MACE-MPA-0 (machine-learned potential) gives Co3 Fe4 Ni1 [Im-3m] (-1.5% [001] uniaxial strain) a strain energy of 1.064 meV atom⁻¹ and a longitudinal stress in uniaxial tension (+) or compression (−) of -1.978 GPa.
DFT-PBEsol predicts that N3 Nb2 Zr1 [I4/mmm] has a ρ$_{calc}$ of 8.068 g/cm3, an average nearest-neighbor distance ⟨d$_{NN}$⟩ of 2.178 Å, a unit-cell edge length a of 3.134 Å, a cell length c of 13.37 Å and an average nearest-neighbor distance at the 6-coordinate Nb site of 2.224 Å.
As measured, LiCl (Fm-3m) has a volume of 17.00 Å³/atom (diffraction). DFT-PBE gives rock-salt LiCl [Fm-3m] a mean atomic volume of 17.1 Å³ per atom.
PET-MAD-S 1.6 (machine-learned potential) gives Cd4 Pb1 S5 [I4/mmm] a bulk modulus of 70 GPa.
PET-MAD-S 1.6 (machine-learned potential) predicts that Al7 Zn1 [R-3m] has a bulk modulus of 84 GPa.
r2SCAN+rVV10 predicts that S1 Se3 Sn4 [Pm] has a mean atomic volume of 26.7 Å³ per atom.
DFT-PBEsol gives CdMg4O5 [I-4m2] (remark: doubtful) a hole conductivity effective mass (directional harmonic mean) of 1.438 mₑ.
MACE-MPA-0 (machine-learned potential) predicts that ZrTiCrN3 [P3m1] (remark: not the ground state) has a mean atomic volume of 10.0 Å³ per atom.
MACE-MPA-0 (machine-learned potential) predicts that Ge1 Pd4 Si3 [R3] has a single-crystal elastic constant C44 of 6.95 GPa.
DFT-PBEsol gives Cl5 K2 Na3 [I4/mmm] a static dielectric constant ε$_{0}$ of 8.6.
DFT-PBEsol predicts that quartz (silica) [P3$_{2}$21] (-4.5% biaxial strain in (0001), no Poisson relaxation) has an average nearest-neighbor distance ⟨d$_{NN}$⟩ of 1.618 Å, a shortest O nearest-neighbour distance of 1.618 Å and a longest O–X distance (X = first-shell neighbor) of 1.625 Å.
In experiments on unstrained BaTiO3 (R3m), the volume is 12.85 Å³/atom (diffraction). CHGNet 0.3.0+D3(BJ) (machine-learned potential) predicts that rhombohedral BaTiO3 [R3m] (+0.8% uniaxial strain along [0001]) has a mean atomic volume of 13.2 Å³ per atom.
DFT-PBEsol gives a nanosheet of Bi1 Mn1 S4 Sb1 a maximum spin magnetic moment on a single atom of 4.168 Bohr magnetons.
PET-OMat-S+D3(BJ) (machine-learned potential) predicts that I1 In1 Mg1 Se2 [P2/m] has an enthalpy of formation of -0.69 eV per atom.
MACE-MPA-0 (machine-learned potential) predicts that MgGeZn2O4 [Cm] has a lowest ω$_{opt}$(Γ) (< 0 if imaginary) of 74.32 cm-1.
DFT (r2SCAN) gives C4 Hf1 Si3 [P3m1] (P = 10 GPa) a mean atomic volume of 11.1 Å³ per atom.